DFT results

DFT-HSE06 run on double perovskite Ca2InTaO6 finished: calculated min. direct gap = 5.90 eV, theoretical density = 6.28 g cm⁻³, decomposition energy (negative if stable) = -8 meV/atom
HSEsol run on SnMoO4 [I4_1md] finished: calculated min. direct gap = 0.99 eV, theoretical density = 6.74 g cm⁻³, decomposition energy (negative if stable) = 63 meV/atom
DFT-HSE06 run on Gd2OSe2 [Pnma] finished: calculated min. direct gap = 2.50 eV
DFT-HSE06 run on ZnAl4As4S [R3m] finished: calculated min. direct gap = 2.30 eV, calculated Eg (with SOC) = 2.02 eV
DFT-HSE06 run on CdMn2SnO6 [R3] finished: calculated min. direct gap = 1.56 eV, calculated Eg (with SOC) = 1.33 eV
DFT-HSE06 run on CaGd4O7 [P-1] finished: calculated min. direct gap = 5.33 eV, calculated Eg (with SOC) = 5.28 eV
DFT-HSE06 run on Li2CeP2 [P-3m1] finished: calculated min. direct gap = 1.81 eV
DFT-HSE06 run on MoTeSe [P6_3mc] finished: calculated min. direct gap = 1.63 eV
DFT-HSE06 run on Bi3AlS6 [Cmc2_1] finished: calculated min. direct gap = 2.37 eV
r2SCANh run on potassium hexafluoroosmate(V) (KOsF6) [R-3] finished: calculated min. direct gap = 3.44 eV, theoretical density = 4.87 g cm⁻³, decomposition energy (negative if stable) = -156 meV/atom
DFT-HSE06 run on Ca4V2O9 [P-3c1] finished: calculated min. direct gap = 3.68 eV
DFT-HSE06 run on Cs6PbSe4 [P6_3mc] finished: calculated min. direct gap = 2.41 eV, calculated Eg (with SOC) = 2.26 eV
DFT-HSE06 run on BaCu2GeS4 [P3_121] finished: calculated min. direct gap = 2.37 eV; vs expt.: band gap = 2.49 eV (UV-vis diffuse reflectance)
DFT-HSE06 run on AgCdAlTe3 [Cm] finished: calculated min. direct gap = 1.34 eV, calculated Eg (with SOC) = 1.21 eV
DFT-HSE06 run on Dy2ZnS4 [Pnma] (remark: 4f levels left out) finished: calculated min. direct gap = 3.29 eV, calculated Eg (with SOC) = 3.25 eV; vs expt.: Dy2ZnS4 (orthorhombic): band gap = 3.1 eV
DFT-HSE06 run on 2H-silver cobalt oxide [P6_3/mmc] finished: calculated min. direct gap = 3.49 eV
DFT-HSE06 run on magnesium sulfide (MgS) [F-43m] finished: calculated min. direct gap = 4.52 eV, theoretical density = 2.06 g cm⁻³, decomposition energy (negative if stable) = 22 meV/atom; vs expt.: MgS (cubic, Fm-3m): density = 2.68 g/cm³ (298 K)
r2SCANh run on thortveitite-type cadmium pyrovanadate finished: calculated min. direct gap = 4.00 eV, theoretical density = 4.74 g cm⁻³, decomposition energy (negative if stable) = -42 meV/atom
DFT-HSE06 run on Bi3O2S3 [I4/mmm] finished: calculated min. direct gap = 0.84 eV
DFT-HSE06 run on ordered BeGeSb1.5P0.5 [C2] finished: calculated min. direct gap = 0.97 eV
DFT-HSE06 run on Al4GeO8 [C2/m] finished: calculated min. direct gap = 6.05 eV, calculated Eg (with SOC) = 5.99 eV, theoretical density = 4.00 g cm⁻³, decomposition energy (negative if stable) = 13 meV/atom; vs expt.: Al4GeO8 (phase not stated): density = 3.63 g/cm³
r2SCAN+U run on alpha-copper(II) arsenate [P2_1/c] finished: calculated min. direct gap = 2.31 eV
HSE06+D3 run on ordered Ga0.5Al0.5PO4 [C2] finished: calculated min. direct gap = 7.06 eV, calculated Eg (with SOC) = 7.06 eV, theoretical density = 2.90 g cm⁻³, decomposition energy (negative if stable) = 14 meV/atom
DFT-HSE06 run on K5ThF9 [Cmc21] finished: calculated min. direct gap = 8.35 eV